Simulation summary

| Compound | Space group | Functional | Result | experimental value |
|---|---|---|---|---|
| L-SbOF | - | DFT-HSE06 | theoretical minimum direct band gap 4.56 eV | - |
| orthorhombic Cl1 Cu1 Se2 | No. 24 | r2SCAN+rVV10 | theoretical minimum direct band gap 1.39 eV | Cl1 Cu1 Se2 (P21/c): optical gap = 1.6 eV (single crystal, 298 K, spectral reflectance) |
| orthorhombic Be2 S3 Zn1 | No. 44 | DFT-HSE06 | theoretical minimum direct band gap 4.13 eV | - |
| rhombohedral Co1 H1 O2 | No. 160 | DFT-r2SCAN | theoretical minimum direct band gap 1.85 eV | - |
| Ru3OsSi4 | R3 | DFT-r2SCAN | theoretical minimum direct band gap 0.43 eV | - |
| tetragonal BaO2 | I4/mmm | DFT-HSE06 | theoretical minimum direct band gap 3.72 eV; theoretical density 5.66 g/cm^3; energy relative to competing phases -205 meV per atom | density = 5.43 g/cm³ (tetragonal) |
| tetragonal ordered Rb0.5Na0.5MgF3 | No. 99 | PBE0 | theoretical minimum direct band gap 9.67 eV; theoretical density 3.50 g/cm^3 | - |
| orthorhombic Ca2 Cd1 P2 | No. 36 | DFT-HSE06 | theoretical minimum direct band gap 2.05 eV | optical gap = 1.98 eV (at an unstated temperature, by optical measurements) |
| tetragonal PdS | - | DFT-HSE06 | theoretical minimum direct band gap 1.06 eV | band gap = 1.6 eV (approximate, n-type) |
| rhombohedral Cl3 Li1 Sn1 | No. 161 | r2SCAN+rVV10 | theoretical minimum direct band gap 4.05 eV | - |
| orthorhombic Pb3O4 | - | r2SCAN+rVV10 | theoretical minimum direct band gap 1.62 eV | - |
| tetragonal Cl4 Cs1 Ga1 | No. 88 | DFT-HSE06 | theoretical minimum direct band gap 6.06 eV | - |
| orthorhombic Al1 S3 Y1 | No. 40 | DFT-HSE06 | theoretical minimum direct band gap 3.28 eV | - |
| monoclinic Ag1 I1 P8 | No. 7 | DFT-HSE06 | theoretical minimum direct band gap 1.10 eV; theoretical band-gap energy (incl. SOC) 1.10 eV | - |
| monoclinic F1 O2 V1 | No. 7 | DFT-HSE06 | theoretical minimum direct band gap 3.19 eV | - |
| cristobalite-like GeSe2 | No. 122 | DFT-HSE06 | theoretical minimum direct band gap 2.71 eV | GeSe2 (P21/c): band gap = 2.5 eV (crystalline) |
| trigonal Br4 Ca3 Te1 | No. 164 | DFT-HSE06 | theoretical minimum direct band gap 3.95 eV | - |
| hexagonal Ag1 I3 Rb2 | No. 189 | DFT-r2SCAN | theoretical minimum direct band gap 3.37 eV | - |
| orthorhombic Au1 Bi1 Br2 Se1 | No. 63 | r2SCAN+D4 | theoretical minimum direct band gap 0.84 eV | - |
| CsSb(OH)4 | C2 | DFT-HSE06 | theoretical minimum direct band gap 4.66 eV; theoretical band-gap energy (incl. SOC) 4.23 eV; theoretical density 3.78 g/cm^3; energy relative to competing phases 21 meV per atom | - |
| tetragonal Cl3 H4 N1 | No. 129 | DFT-HSE06 | theoretical minimum direct band gap 3.69 eV | - |
| orthorhombic PbBr2 | - | DFT-HSE06 | theoretical minimum direct band gap 4.14 eV | band gap = 4.23 eV (from exciton spectrum) |
| cubic K16 O4 Pb12 Zr1 | No. 218 | r2SCAN+rVV10 | theoretical minimum direct band gap 0.77 eV | - |
| cubic Ca1 H6 Rb1 Rh1 | No. 216 | DFT-HSE06 | theoretical minimum direct band gap 4.19 eV | - |